* SrRh2Sb2 (P4/nmm), no spin: PBE volume 22.6 Å³ per atom
* tetragonal Th2SbP2 (P4/nmm): rev-vdW-DF2 volume 25.2 Å³ per atom
* rhombohedral Ga2SnTe3 (R3m): r2SCAN volume 34.4 Å³ per atom
* hexagonal TaMoCo3Si (P63mc): r2SCAN volume 12.2 Å³ per atom
* orthorhombic LiVO2(SO4) (Pna21): r2SCAN+U volume 11.9 Å³ per atom
* 2H-WSeS (P63mc): r2SCAN+D4 volume 19.4 Å³ per atom
* La2Al3GeH2 (P1): r2SCAN volume 18.4 Å³ per atom
* monoclinic Cs2GaAlS4 (C2): PBE volume 32.8 Å³ per atom
* MoBeB2 (C2/m): PBE volume 8.7 Å³ per atom
* hexagonal NaSnN (P63mc): vdW-DF-cx volume 17.7 Å³ per atom; vs expt.: volume 17.44 Å³/atom (220 K, diffraction)
* orthorhombic Mn2TlAsTe (Cmcm): r2SCAN volume 26.3 Å³ per atom
* orthorhombic KMnO4 (Pnma), non-spin-polarized: r2SCAN volume 15.4 Å³ per atom; vs expt.: KMnO4 (Pnma): volume 16.20 Å³/atom (diffraction)
* hexagonal Ba2LuAlO5 (P63/mmc): HSE06 volume 16.9 Å³ per atom
* GdCu2BSe4 (P3121): r2SCAN+rVV10 volume 19.7 Å³ per atom
* rhombohedral LaCo12B6 (R-3m): r2SCAN volume 10.0 Å³ per atom
* Cs5I4Cl (P4/mmm): r2SCAN+rVV10 volume 44.1 Å³ per atom